Simulation summary

Cs2CaICl3 [Immm] was studied in DFT (r2SCAN), where its atomic volume equals 41.3 Å³/atom.

Within WC, CaPbSe2 [P4/mmm] is found to have an atomic volume of 27.4 Å³/atom.

Zr2PtNiGe2 [R3m] was studied in CAM-B3LYP, where its atomic volume equals 18.2 Å³/atom.

TiPt [Cmcm] was studied in EAM (force field), where its atomic volume equals 16.5 Å³/atom. Experimentally, TiPt (Pm-3m) has a volume of 16.26 Å³/atom (diffraction).

HfTi3S8 [R-3m] was studied in PET-OMAD-S (machine-learned potential), where its atomic volume equals 19.4 Å³/atom.

Within PBE0, LiFeO6Cl [P312] is found to have an atomic volume of 9.6 Å³/atom.

MoGe2 [P6_222] was studied in MS0, where its atomic volume equals 14.9 Å³/atom. In the lab, MoGe2 (Pnma) shows a volume of 15.65 Å³/atom (diffraction).

Within hybrid DFT (HSE06), Ni2AuGa [P4/mmm] (+2.4% biaxial strain in the (001) plane) is found to have an atomic volume of 13.2 Å³/atom.

Within optB88-vdW, In3P2N [Imm2] is found to have an atomic volume of 23.0 Å³/atom.

Within r2SCAN+D3(BJ), 1T-VSe2 [P-3m1] (-1.6% biaxial strain in the (0001) plane) is found to have an atomic volume of 19.9 Å³/atom.

In4Sb3Se [Pmm2] was studied in DFT (r2SCAN), where its atomic volume equals 27.7 Å³/atom.

CaZrP2 [R-3m] was studied in PET-OMAD-S (machine-learned potential), where its atomic volume equals 20.5 Å³/atom.

Within hybrid DFT (HSE06), LaTlSe2 [R-3m] is found to have an atomic volume of 32.5 Å³/atom.

WC-type ZrSe was studied in rev-vdW-DF2, where its atomic volume equals 19.9 Å³/atom.

Within SCAN, RbKSeS [P3m1] is found to have an atomic volume of 34.5 Å³/atom.

Within vdW-DF3-opt2, GaAl3N4 [P3m1] (at 10 GPa) is found to have an atomic volume of 10.3 Å³/atom.